DFT results

r2SCAN meta-GGA gives Li₂NiO₃ (space group C2/m, No. 12) a volume of 7.9 Å^3/atom.

r2SCAN meta-GGA gives Li₂LaCu₂Si₂ (space group R-3m, No. 166) a volume of 17.4 Å^3/atom.

r2SCAN+rVV10 gives HfZr₂N₄ (space group R-3m, No. 166) a volume of 12.1 Å^3/atom.

r2SCAN meta-GGA predicts that CsNaAg2Te2 (space group I4/mcm) has a volume of 35.4 Å^3/atom.

r2SCAN+rVV10 predicts that ZnHfN₂ (space group R-3m, No. 166) has a volume of 13.7 Å^3/atom.

r2SCAN+rVV10 predicts that Cu₂Ag₇AuAlO₂ (space group P3m1, No. 156) has a volume of 14.4 Å^3/atom.

r2SCAN meta-GGA gives rubidium hexafluorobismuthate (space group P4₂/m, No. 84) a volume of 18.8 Å^3/atom. In the lab, RbBiF6 (R-3) shows a volume of 16.93 Å³/atom (diffraction).

r2SCAN+rVV10 predicts that Li2PtGa2 (space group R-3m) has a volume of 13.9 Å^3/atom.

r2SCAN meta-GGA predicts that AgI₃ (space group P-6m2, No. 187) has a volume of 39.3 Å^3/atom.

rev-vdW-DF2 gives SnICl (space group P2₁/c, No. 14) a volume of 31.8 Å^3/atom.

optB86b-vdW predicts that Ca₄(SeO₃)Se₃ (space group R3m, No. 160) has a volume of 20.3 Å^3/atom.

r2SCAN meta-GGA gives SmBi(PO₄)₂ (space group P2₁, No. 4) a volume of 12.1 Å^3/atom.

r2SCAN meta-GGA predicts that ZrRe2 (space group P63/mmc) has a volume of 17.4 Å^3/atom.

r2SCAN+rVV10 predicts that Ga₂ZrSe₄ (space group R3m, No. 160) has a volume of 24.9 Å^3/atom.

r2SCAN meta-GGA gives Tl3(TeO3)F (space group R3m) a volume of 21.3 Å^3/atom.

DFT (PBEsol) gives NiPdSb₂ (space group P-3m1, No. 164) a volume of 18.5 Å^3/atom.

r2SCANh predicts that CsF3 (space group R-3m) has a volume of 19.2 Å^3/atom.

r2SCAN meta-GGA gives K2NbO3(OH) (space group Cc) a volume of 13.3 Å^3/atom.

r2SCAN+rVV10 gives KCaP (space group P6₃/mmc, No. 194) a volume of 24.8 Å^3/atom.

r2SCAN meta-GGA gives WReRuAl (space group F-43m, No. 216) a volume of 14.4 Å^3/atom.

HSE06 hybrid DFT gives cesium iodate (space group R3m, No. 160) a volume of 21.4 Å^3/atom. In experiments on CsIO3 (R3m), the volume is 20.37 Å³/atom (296 K, diffraction).

optB86b-vdW gives AuGeP (space group Cc, No. 9) a volume of 20.0 Å^3/atom.

r2SCAN+rVV10 predicts that MgZrRhTl (space group F-43m, No. 216) has a volume of 18.8 Å^3/atom.

r2SCAN meta-GGA gives CaPd₂Bi₂ (space group P4/nmm, No. 129) a volume of 24.9 Å^3/atom.